{"compound": "ε-Au3In", "system": "axes a < c < b", "method": "r2SCAN", "unit-cell parameter a [Å]": 4.731, "lattice constant b [Å]": 5.988, "unit-cell edge length c [Å]": 5.192, "lab value": "a = 4.746, b = 5.864, c = 5.168 Å (X-ray diffraction, on the paper's own axes)"}
{"compound": "w-GaN:(Be,O) with Be substituting 2.08% of cations and O substituting 2.08% of anions", "system": "stress-free, one quasi-random Ga47BeN47O cell", "method": "r2SCAN+rVV10", "remark": "not checked against measurements", "a lattice parameter [Å]": 3.172, "unit-cell edge c [Å]": 5.161}
{"compound": "layered hexagonal (held flat) GaN with Lu on 8.33% of the cation sites", "system": "clamped to the wurtzite phase's (0001) plane at +1% biaxial strain, one quasi-random Ga44Lu4N48 cell", "method": "PBEsol", "remark": "not checked against measurements", "a lattice parameter [Å]": 3.258, "unit-cell edge c [Å]": 4.965}
{"compound": "vacancy-compensated Sr-doped Pca2₁ HfO2, Sr on 6.25% of cation sites and vacancies on 3.12% of O sites", "system": "stress-free, one quasi-random Hf30Sr2O62 cell", "method": "LDA", "remark": "not checked against measurements", "a lattice parameter [Å]": 5.206, "b [Å]": 4.981, "unit-cell edge c [Å]": 5.047}
{"compound": "perovskite-type SrTiO3 in which hafnium replaces 1 of the titanium atoms in 4 formula units", "system": "(110) film at -2% biaxial strain, space group P1, pseudocubic axes a ≤ b", "method": "r2SCAN+rVV10", "remark": "not checked against measurements; for one orientation of the dopants", "unit cell parameter a [Å]": 3.933, "lattice constant b [Å]": 3.942, "cell parameter along the c axis [Å]": 3.867, "V per formula unit [Å³]": 59.91, "mean bridging-anion bond angle between neighbouring octahedra [degrees]": 165.6, "largest deviation of α, β or γ from 90° [degrees]": 2.0}
{"compound": "Hf2Si (dihafnium silicide)", "space_group": "I4/mcm", "method": "r2SCAN", "unit-cell parameter a [Å]": 6.557, "unit-cell edge length c [Å]": 5.171, "lab value": "a = 6.553, c = 5.186 Å (Al2Cu type)"}
{"compound": "rutile TiO2 with 2 Al for Ti and 1 O vacancy in 16 formula units", "system": "lowest arrangement found, (101) film at -2% biaxial strain, space group P1, the ideal rutile cell's axes", "method": "r2SCAN+rVV10", "remark": "not checked against measurements; the rutile cell can't hold a distortion that may lower it; for one orientation of the dopants", "unit cell parameter a [Å]": 4.522, "lattice constant b [Å]": 4.477, "cell parameter along the c axis [Å]": 2.956, "V per formula unit [Å³]": 29.90, "largest deviation of α, β or γ from 90° [degrees]": 1.8}
{"compound": "wurtzite ZnO with Ti on 2.08% of the cation sites and compensating vacancies on 2.08% of the cation sites", "system": "stress-free, one quasi-random Zn46TiO48 cell", "method": "HSE06", "remark": "not checked against measurements", "a lattice parameter [Å]": 3.255, "unit-cell edge c [Å]": 5.222}